First-principles data

* YTi₂Ge₂ (No. 139): DFT-PBEsol stiffness matrix element C33 221.3 GPa, stiffness matrix element C44 68.18 GPa, free-carrier plasma energy averaged over all directions 3.864 eV, Drude ħω_p (ab-plane component) 3.557 eV, directionally averaged resistivity–mean free path product 11.87 10⁻¹⁶ Ω m², product of resistivity and electron mean free path in the ab plane 12.37 10⁻¹⁶ Ω m²
* Cu2InGaSe2S2 (Fmm2), -2.25% uniaxial strain along [010], other dimensions held: DFT-PBEsol (remark: without LO-TO splitting) maximum zone-center phonon frequency (no LO-TO splitting) 333 cm^-1
* MnAl (No. 221): DFT (LDA) volume per atom 12.0 A^3/atom
* ScInAl₂N₄ (No. 160), (0001) biaxial strain, ε = +1.5%: hybrid DFT (HSE06) calculated bandgap 2.77 eV
* Ba₂ZnO₃ (No. 15): DFT-PBEsol lowest optical-branch frequency at the BZ center (negative for an imaginary mode) 53.18 cm^-1, orientationally averaged electronic relative permittivity εr,∞ 4.442, long-wavelength refractive index n∞ averaged over polarisation directions 2.108
* Al₄NP₂As (No. 25), under uniaxial strain of +1% in the [001] direction, other dimensions fixed: DFT (r2SCAN) calculated bandgap 1.16 eV
* 3R-MoSe₂ (No. 160), uniaxial strain ε = -2.4% along [0001]: r2SCAN+D3(BJ) lowest optical-branch frequency at the BZ center (negative for an imaginary mode) 172.4 cm^-1, direction-averaged lattice contribution to the thermal conductivity at 300 K 32.83 W m-1 K-1, κL (⊥ c, 300 K) 46.43 W m-1 K-1, lattice thermal conductivity κL along c at 300 K 5.619 W m-1 K-1, isotopically pure lattice thermal conductivity κ_pure at 300 K, averaged over x, y and z 36.04 W m-1 K-1; vs expt.: unstrained MoSe2 (P63/mmc): thermal conductivity 35 W/(m K) (in the basal plane, 295 K, time-domain thermoreflectance), thermal conductivity 2.5 W/(m K) (along c, 295 K, time-domain thermoreflectance)
* Mg2PN3 (Cmc21), +0.5% uniaxial strain along [001]: DFT (r2SCAN) E_strain 0.127 meV per atom, longitudinal stress in uniaxial tension (+) or compression (−) 0.754 GPa
* PbMg2H6 (P4/mmm): EV93 (remark: doubtful) hole effective mass (harmonic mean over directions) 0.355 m₀
* WMo₂Se₂Te₄ (No. 156): LDA (VWN) calculated minimum direct band gap 0.583 eV
* V₆Cr₃Mo (No. 38): PET-OMat-S (machine-learned potential) polycrystalline shear wave velocity 2.142 km/s, Debye temperature (elastic) 307.8 K
* TiNi2Pt2 (C2/m): hybrid DFT (HSE06) polycrystalline longitudinal sound velocity 4.825 km/s, polycrystalline shear wave velocity 2.249 km/s, Debye temperature (elastic) 318.3 K
* In2N (P63mc): HSE12 calculated bandgap 0.00 eV
* GeNb₃C₃Sn (No. 25), (001) biaxial strain, ε = +0.5%: rVV10 volume per atom 17.6 A^3/atom
* YAlAs₂ (No. 156): DFT-PBEsol calculated minimum direct band gap 1.335 eV
* HgF₂ (No. 62), uniaxial strain ε = +1% along [100]: DFT (r2SCAN) E_strain 0.268 meV per atom, longitudinal stress in uniaxial tension (+) or compression (−) 0.656 GPa
* RbMgSb (No. 129), under an applied pressure of 1.5 GPa: DFT (LDA) (remark: doubtful) static dielectric constant ε0 11.4
* CdHgZn₂Se₄ (No. 82): DFT-PBEsol volume per atom 25.2 A^3/atom
* ZrSiNbN₃ (No. 156): DFT (r2SCAN) D_calc 6.975 g/cc, average nearest-neighbour interatomic distance 2.067 Å, lattice constant a 2.897 Å, lattice parameter c 8.329 Å, mean distance d_avg of the 6 nearest atoms from the Si site 1.949 Å
* Sn₃Ge₃Se₂Te₄ (No. 8), under an applied pressure of 4.5 GPa: PBE0 calculated minimum direct band gap 0.676 eV
* Na₄Au₂PSb (No. 38): hybrid DFT (HSE06) (remark: without LO-TO splitting) maximum zone-center phonon frequency (no LO-TO splitting) 320 cm^-1
* Ba₂Zn₂O₂SeTe (No. 156): hybrid DFT (HSE06) calculated minimum direct band gap 1.951 eV
* Li5PO (P4/mmm): PBEsol+D3(BJ) hole effective mass (harmonic mean over directions) 0.382 m₀
* InGa₃BAs₅ (No. 8): HISS+SOC calculated bandgap 1.27 eV
* Rh₂Cu (No. 139), in the Au₂Cu lattice: HISS D(E) averaged from about 0.2 eV below to about 0.2 eV above EF 0.620 states/eV per atom, mean Fermi velocity ⟨vF⟩ 5.484 10⁵ m/s
* Zr6Ti4AgPd (I4/mmm): DFT-PBEsol (remark: without LO-TO splitting) maximum zone-center phonon frequency (no LO-TO splitting) 235 cm^-1
* Tl₂H₂I₃Br (No. 42), under biaxial strain of +1% in the (001) plane, other dimensions fixed: hybrid DFT (HSE06) calculated minimum direct band gap 3.001 eV
* CdBi₂PbO₆ (No. 146): BLYP volume per atom 16.7 A^3/atom
* Pt3Cu (P63/mmc): hybrid DFT (HSE06) volume per atom 14.5 A^3/atom
* 10H-SiC (No. 156), (101̄0) biaxial strain, ε = +1%: DFT (r2SCAN) (remark: without LO-TO splitting) maximum zone-center phonon frequency (no LO-TO splitting) 943 cm^-1; vs expt.: unstrained SiC (3-layer polytype, F-43m): highest zone-centre phonon 795 cm⁻¹ (Raman)
* ZrNbC2 (R-3m): r2SCAN-L D(E) averaged from about 0.2 eV below to about 0.2 eV above EF 0.326 states/eV per atom, mean Fermi velocity ⟨vF⟩ 6.211 10⁵ m/s
* Sr₅Te₂S₂Se (No. 12): DFT-PBEsol D_calc 4.503 g/cc, average nearest-neighbour interatomic distance 3.066 Å, lattice constant a 14.73 Å, cell parameter along the b axis 4.423 Å, lattice parameter c 10.88 Å, conventional unit-cell parameter β 119.5 °